Benchmark for BiB2O4(OH) (P31)

Band gap: calculated: hybrid DFT (HSE06) 5.14 eV; DFT (r2SCAN) 4.15 eV | measured: 4.28 eV (powder, 295 K, UV-Vis diffuse reflectance)